Calculated properties

crystal & symmetry & case & lab value & method & remark & V/N [Å3/atom] \\
\hline
Ba$_3$Lu$_4$O$_9$ & No. 148 & - & Ba3Lu4O9 (R3): volume 16.24 Å³/atom (diffraction) & MACE-MPA-0 (machine-learned potential) & - & 16 \\
Al5As2Sb3 & R-3m & -1% biaxial strain in the (11-20) plane & - & r2SCAN & - & 21 \\
CsRbNaP & P63mc & - & - & rSCAN & - & 37 \\
LaCN$_2$Cl & No. 11 & - & volume 15.92 Å³/atom (diffraction) & PET-OMAD-S (machine-learned potential) & - & 16 \\
GaAl2As3 & I-4m2 & - & - & GFN1-xTB (tight binding) & - & 22 \\
Sn$_3$Si$_4$C$_3$ & No. 160 & - & - & HSE06 & - & 18 \\
BaLu$_2$Se$_4$ & No. 227 & - & BaLu2Se4 (Pnma): volume 27.54 Å³/atom (293 K, diffraction) & MACE-MPA-0 (machine-learned potential) & - & 33 \\
ordered K$_2$Se$_{0.5}$S$_{2.5}$ & No. 8 & - & - & r2SCAN & - & 28 \\
RuMn & No. 166 & - & - & PBEsol & not the ground state; doubtful & 12 \\
Sc$_3$TaN$_4$ & No. 65 & - & - & PBEsol & - & 11 \\
ZnSiPAs & No. 24 & - & - & HSE06 & - & 20 \\
LaYSn$_2$ & No. 123 & - & - & PET-OMat-S (machine-learned potential) & - & 29 \\
Ca3In2Ge & Cmmm & - & - & r2SCAN & - & 27 \\
β-PbO2 & P42/mnm & - & volume 13.87 Å³/atom (diffraction) & r2SCAN+SOC & - & 14 \\
ordered SrInP$_{0.5}$As$_{0.5}$ & No. 187 & - & - & PET-OMat-S (machine-learned potential) & - & 29 \\
Zr$_3$Nb$_3$C$_4$ & No. 5 & - & - & HSE06 & - & 14 \\
CaSnO$_2$ & No. 59 & - & - & WC & - & 18 \\
Cu$_3$AgCl$_4$ & No. 121 & - & - & GFN1-xTB (tight binding) & - & 22 \\
Ca$_2$IrNi & No. 160 & - & - & r2SCAN+D3(BJ) & - & 26 \\
Cu$_3$Ir$_4$Pb$_2$ & No. 164 & - & - & r2SCAN+SOC & - & 16 \\
CsRbHgGeSe$_4$ & No. 82 & - & - & r2SCAN & - & 34 \\
Sn$_4$Ge$_3$Pb$_3$ & No. 160 & - & - & PET-OMAD-S (machine-learned potential) & - & 33 \\
cubic Laves phase NbCr$_2$ & - & -1.6% uniaxial strain along [001] & unstrained NbCr2 (Fd-3m): volume 14.13 Å³/atom (diffraction) & HSE06 & - & 14 \\
Rh$_5$Zn & No. 123 & +1.6% biaxial strain in the (001) plane & - & SevenNet-0 (machine-learned potential) & - & 14 \\